Calculated properties

Crystal; Space group; Case; measured; Functional; Average volume per atom [Å^3/atom]
In2Ga3BN6; Pmm2; -; -; PBEsol; 12
hexagonal Hf2 N6 Nb1 Zr3; No. 189; -; -; LDA; 11
Bi2O2S; P-3m1; -1% biaxial strain in the (0001) plane; -; PBEsol; 18
tetragonal Ge1 Te1 Zr1; No. 129; -; volume 21.42 Å³/atom (diffraction); PBEsol; 21
rhombohedral Al1 As1 Ga1 P1; No. 160; -3% uniaxial strain along [0001]; -; GFN1-xTB (tight binding); 22
InAl4NAs4; R3m; -; -; LDA; 21
orthorhombic Ga1 In5 P6; No. 21; -; -; PBEsol; 24
CdPb3S3Se; Pmmm; -; -; PET-OMAD-S (machine-learned potential); 25
monoclinic As2 Ba1 Ge1 O8; No. 12; +1% biaxial strain in the (001) plane; -; SevenNet-l3i5+D3(BJ) (machine-learned potential); 14
orthorhombic Ca1 Mg1 O2; No. 59; -; -; PET-OMAD-S (machine-learned potential); 11
hexagonal Mo1 S4 W1; No. 187; -; -; r2SCAN+rVV10; 18
tetragonal Ag2 Au4 La1; No. 139; -; -; LDA; 19
cubic Ca1 F6 Pd1; No. 225; +1% biaxial strain in the (111) plane; unstrained Ca1 F6 Pd1 (R-3): volume 14.18 Å³/atom (diffraction); PET-OMat-S (machine-learned potential); 18
trigonal Hf1 O6 Sn2; No. 162; +1.2% uniaxial strain along [0001]; -; r2SCAN; 12
tetragonal Sc4 Zn1 Zr1; No. 123; -; -; r2SCAN; 23
Ti6InBi; P-6m2; -; -; HSE03; 18
tetragonal Cs1 Na2 Rb1 S2; No. 99; -; -; LDA; 27
orthorhombic C2 N2 Nb1 Ta3; No. 25; -; -; PET-OMat-S (machine-learned potential); 11
anti-CdI2-type dititanium oxide; -; +1% uniaxial strain along [1-100]; -; OFR2; 12
Ca2ZnAsSb; Cmc21; -; -; SevenNet-0 (machine-learned potential); 26
monoclinic As3 Nb3 P1 Sb2 Ta3; No. 5; at 4 GPa; -; PBEsol; 18
NbFe5; F-43m; at 6 GPa; -; optB86b-vdW; 12
Sn2PbSSeTe; I4mm; -; -; PBEsol; 28
tetragonal Ag1 Hg2 In1 Te4; No. 121; -; -; PET-OMat-S+D3(BJ) (machine-learned potential); 34
tetragonal Al2 Cu2 Ni1 Pt1; No. 99; -; -; PET-OMat-S (machine-learned potential); 13
tetragonal Al1 Mo1 Ni2; No. 123; -; -; PET-OMAD-S (machine-learned potential); 12
monoclinic Br3 Ca1 I1 K2; No. 8; -; -; SevenNet-l3i5+D3(BJ) (machine-learned potential); 34
monoclinic Al1 Cu1; No. 11; -; Al1 Cu1 (C2/m): volume 14.03 Å³/atom (diffraction); PBEsol; 13
Ca3SiO; Imma; -; Ca3SiO (Pnma): volume 20.98 Å³/atom (diffraction); BEEF-vdW; 21
BaLaS2F; P4/nmm; +1% biaxial strain in the (100) plane; -; PET-OMat-S (machine-learned potential); 27
tetragonal Ge2 Nb2 Ta1 Zr1; No. 99; -; -; PBEsol; 17
SnHfSi2O7; C2; -; -; r2SCAN; 13